First-principles data

SiO2 (space group P6222), -1.2% biaxial strain in the (0001) plane | Tersoff (force field) | ΔE vs. the undeformed cell: 1.325 meV/atom | average of the two in-plane principal stresses (tension taken as positive): -1.238 GPa
WMoS2Se2, two-dimensional crystal | DFT-PBEsol | electron affinity: 3.7 eV
NbWReS6, sheet | DFT-PBEsol | electron affinity: 4.5 eV
orthorhombic W5Mo (space group Cmmm), -3% strain applied along the [100] axis | EAM (force field) | atomic volume: 16 Å³/atom
molybdenum(IV) telluride, two-dimensional crystal, under an in-plane biaxial strain of +1.5% | DFT-PBE | DOS near E_F (about ±0.2 eV): 0.233 states/eV per atom | ΔE vs. the undeformed cell: 5.473 meV/atom | average in-plane stress (tensile positive): 1.542 N/m
monoclinic PdNiGeSi (space group Pm) | DFT-PBE | heat of formation: -0.4 eV per atom
rhombohedral Mn2HfTiO6 (space group R3) | DFT (LDA) | total magnetic moment per atom: 0.0 Bohr magnetons per atom
tetragonal YMnBi2 (space group I4/mmm), (100) plane strained biaxially by +4.5% | DFT-PBE | total magnetic moment per atom: 1.0 Bohr magnetons per atom
tetragonal scandium orthophosphate (space group I-4) | DFT-r2SCAN | heat of formation: -3.0 eV per atom
hexagonal zinc telluride (space group P6_3mc) | MACE-MPA-0 (machine-learned potential) | atomic volume: 30 Å³/atom; vs observed: ZnTe (F-43m): volume 28.22 Å³/atom (diffraction)
orthorhombic Sb2WO6 (space group Aea2) | DFT-PBEsol | computed band gap E_g: 1.1 eV; vs observed: Sb2WO6 (P-1): band gap 2.42 eV (nanostructure, UV-vis absorption edge of a suspension)
orthorhombic Ba2TiSnO6 (space group Pmm2) | DFT-PBE | atomic volume: 14 Å³/atom
hexagonal TaNb2N3 (space group P-6m2), +2% uniaxial deformation along [11-20], cell otherwise fixed | MACE-MPA-0 (machine-learned potential) | ΔE vs. the undeformed cell: 8.770 meV/atom | applied uniaxial stress (σ > 0 for tension): 12.66 GPa
trigonal Sn3SSe5 (space group P3m1) | LDA (VWN) | computed band gap E_g: 0.4 eV; vs observed: Sn3SSe5 (alloy, P-3m1): optical gap 1.41 eV (300 K, piezoreflectance)
tetragonal ordered Mg0.5Zn0.5O (space group P4/mmm), (100) plane strained biaxially by -0.75% | rigid-ion Morse (force field) | ΔE vs. the undeformed cell: 1.197 meV/atom | average of the two in-plane principal stresses (tension taken as positive): -2.778 GPa
SnGeS2 (space group R-3m) | MACE-MPA-0 (machine-learned potential) | single-crystal elastic constant C44: 41.23 GPa | Poisson's ratio ν_H in the Hill approximation: 0.325 | v_L (polycrystal): 4.603 km/s | polycrystalline transverse sound velocity: 2.345 km/s | θ_D from elastic constants: 276.8 K
RbOs2O6 (space group Fd-3m), -3% uniaxial strain along [001] | DFT-PBEsol | DOS near E_F (about ±0.4 eV): 0.609 states/eV per atom | ΔE vs. the undeformed cell: 7.529 meV/atom | applied uniaxial stress (σ > 0 for tension): -5.294 GPa
hexagonal MoTaTe4 (space group P-6m2), pressure: 3 GPa | PBE+D3(BJ) | atomic volume: 23 Å³/atom
Ti2SnSiO8 (space group Pmmm) | SevenNet-0 (machine-learned potential) | lowest optical-branch frequency at the BZ center (negative for an imaginary mode): -157.4 cm^-1
tetragonal La2FeAlO6 (space group P4/mmm) | DFT-PBE (remark: doubtful) | maximum atom-resolved spin moment: 2.205 Bohr magnetons
hexagonal LiIr (space group P-6m2) | revTPSS | DOS near E_F (about ±0.2 eV): 0.632 states/eV per atom
zinc-blende GaBi (space group F-43m) | DFT-PBE | Poisson's ratio ν_H in the Hill approximation: 0.273 | v_L (polycrystal): 2.986 km/s | polycrystalline transverse sound velocity: 1.668 km/s | θ_D from elastic constants: 171.4 K
monoclinic CoNi3Ge2Si2 (space group Pm), (001) plane strained biaxially by +2.25% | DFT-PBEsol | atomic volume: 13 Å³/atom
Li3Zn (space group Fm-3m) | DFT-PBE | atomic volume: 17 Å³/atom